Simulation summary

MoSc2 (space group #63) | r2SCAN, from the optical spectrum | intraband plasma energy ħω_p: 2.30 eV
Al3S4 (space group #227) | r2SCAN | mean atomic volume: 18.0 Å3/atom
GaFeLa2O6 (space group #14) | r2SCAN+U | G-modulus: 86 GPa | Young's modulus (Y): 223 GPa
BeZnSi2N4 (space group #82), temperature: 300, mass of: Zn, mass: 27.0 | Boltzmann equation in r2SCAN, with Zn's mass set to 27 | average lattice thermal conductivity at 300 K (BTE, r2SCAN) with the atomic mass of one element changed: 78.96 W/m·K | lattice thermal conductivity along the most conductive direction at 300 K (BTE, r2SCAN, atomic mass of one element changed): 90.41 W/m·K | lattice thermal conductivity along the least conductive direction at 300 K (BTE, r2SCAN, one element's atomic mass modified): 73.24 W/m·K | lattice thermal conductivity anisotropy κ_max/κ_min at 300 K with one element's mass changed (BTE, r2SCAN): 1.23 | isotopically pure average lattice thermal conductivity at 300 K (r2SCAN, BTE, one element's mass changed): 82.56 W/m·K | mean relative phonon linewidth at 300 K (BTE, r2SCAN, one element's mass changed): 0.34 %
ordered Mg0.5Hg0.25Zn0.25S(001) slab (space group #121) | r2SCAN | surface energy per unit area: 0.66 J/m²
Ga2ZnGeN4 (space group #121) | derived from AMSET without the carriers' screening of phonons (r2SCAN's bands fitted to HSE06's, with spin-orbit coupling), and from the phonons' Boltzmann equation (r2SCAN) | dimensionless figure of merit at 600 K, optimized over hole concentration, with the phonon thermal conductivity scaled from 300 K: 0.0247
InZnYb (space group #194) | r2SCAN | E_f: -0.48 eV per atom
TiCu4S4 (space group #121) | ensemble Monte Carlo (on r2SCAN's valleys corrected by HSE06) (remark: with imaginary phonons left out) | drop in electron drift velocity from its peak to its value at twice the peak field: 11 % | electron v_d,max: 0.48 10⁷ cm/s | field required for 90% of maximum electron velocity: 81 kV/cm | MC-simulated electron mobility μ_n along the applied field: 110 cm2/V·s | average carrier energy for electrons under a 100 kV/cm applied field: 0.078 eV | average electron transit velocity for the first 50 nm traveled in a 100 kV/cm field: 0.457 10⁷ cm/s
cherepanovite (rhodium monoarsenide), (011) surface plane | PBEsol | work function Φ: 4.84 eV
Pd13Te2 (space group P-1), (113) surface | r2SCAN | surface energy per unit area: 1.19 J/m²
GaNbCo2 (space group #216) | r2SCAN | largest local moment: 1.77 μ_B | saturation magnetic polarisation J_s: 0.00 T | abs(P(E_F)): 0.00 % | lowest energy among non-FM spin configurations, referenced to FM: -80 meV per magnetic atom [experiment: GaNbCo2 (Fm-3m): saturation moment per atom 0.4475 μB (10 K, magnetization)]
Cu2Bi3Sb3O14 (space group #166) | r2SCAN+rVV10 (remark: the magnetic order is undecided) | largest local moment: 0.78 μ_B | saturation magnetic polarisation J_s: 0.08 T | abs(P(E_F)): 100 % | lowest energy among non-FM spin configurations, referenced to FM: 2 meV per magnetic atom
V3TcB4 (space group Pmm2) | r2SCAN | London penetration depth λ_L in the clean limit: 52 nm | coherence length ξ of the defect-free superconductor from r2SCAN, with any correction for spin-orbit interaction: 667 nm | product λ⟨ω²⟩ of EPC constant and mean square phonon frequency in r2SCAN, with any SOC correction: 849 meV² | r2SCAN logarithmically averaged phonon energy ħω_log, with the spin-orbit coupling correction if any: 37.7 meV
AuBaSi(11-20) slab (space group #187) | r2SCAN | surface energy per unit area: 0.78 J/m²
chalcopyrite copper gallium disulfide | HSE06, on the structure from r2SCAN | high-frequency dielectric constant (HSE06): 6.45 [experiment: electronic permittivity 6.15 (chalcopyrite)]
CuCaSi2 (space group #11) | r2SCAN | E_f: -0.43 eV per atom